Calculated properties

1. LiAg2MoO3F3 (R3): HSE06 atomic volume 13.6 Å³ per atom
2. LaAgIn4Ga2 (P4/mmm): PBEsol atomic volume 23.1 Å³ per atom
3. ZrGe (P63/mmc), started as NiAs type: SOGGA atomic volume 20.6 Å³ per atom
4. Ni2AgS4 (P2/m), -2.4% biaxial strain in the (001) plane: PBEsol atomic volume 16.2 Å³ per atom
5. Na3Ba3As2Bi (P-62m), at 4.5 GPa: HSE06 atomic volume 28.6 Å³ per atom
6. CuNb (Pm-3m): r2SCAN atomic volume 15.0 Å³ per atom
7. SrGaTaO5 (C2/c): vdW-DF-cx atomic volume 13.7 Å³ per atom
8. Y6N5F (C2/m), +1% biaxial strain in the (001) plane: r2SCAN atomic volume 14.9 Å³ per atom
9. CrWN2 (Cm), -2.25% biaxial strain in the (001) plane: CHGNet 0.3.0 (machine-learned potential) atomic volume 9.3 Å³ per atom
10. Ag5Te2Se (C2/c), -1.2% biaxial strain in the (001) plane: r2SCAN atomic volume 25.8 Å³ per atom
11. Cu2Ga2STe3 (P1): HSE06 atomic volume 25.2 Å³ per atom
12. Mo3Co2Cu3 (P-62m): MACE-MPA-0 (machine-learned potential) atomic volume 13.2 Å³ per atom
13. carbon disulfide (Cmce), at 2 GPa: rev-vdW-DF2 atomic volume 21.2 Å³ per atom
14. CaPdGe (P21/c): r2SCAN atomic volume 20.6 Å³ per atom
15. BeTl2GeTe4 (I-42m), I-42m order with 33% unlike pairs: PET-MAD-S 1.6 (machine-learned potential) atomic volume 30.1 Å³ per atom
16. C4HClN2S2 (P21/c), at 1 GPa: rVV10 atomic volume 14.9 Å³ per atom; vs observed: C4HClN2S2 (P21/c) at ambient pressure: volume = 16.40 Å³/atom (100 K, diffraction)
17. InGa3Sb2As2 (P3m1), +1.2% uniaxial strain along [1-100]: r2SCAN atomic volume 27.5 Å³ per atom
18. Sr2ZnPBi (P21/m): LDA atomic volume 28.9 Å³ per atom
19. wolframite-type manganese molybdate, -2.25% biaxial strain in the (001) plane: r2SCAN atomic volume 10.9 Å³ per atom; vs observed: unstrained MnMoO4 (C2/m): volume = 14.23 Å³/atom (diffraction)
20. ruthenium (Fm-3m): r2SCAN atomic volume 13.6 Å³ per atom; vs observed: Ru (P63/mmc): volume = 13.55 Å³/atom (diffraction)
21. SrHOBr (P63mc): r2SCAN atomic volume 20.2 Å³ per atom
22. Ge7Si2C (R3m): GFN1-xTB (tight binding) atomic volume 21.2 Å³ per atom
23. VAu4 (C2/m), -1.6% biaxial strain in the (001) plane: r2SCAN atomic volume 16.8 Å³ per atom
24. MnCoFe2Ni2 (P2/m): PBEsol atomic volume 10.5 Å³ per atom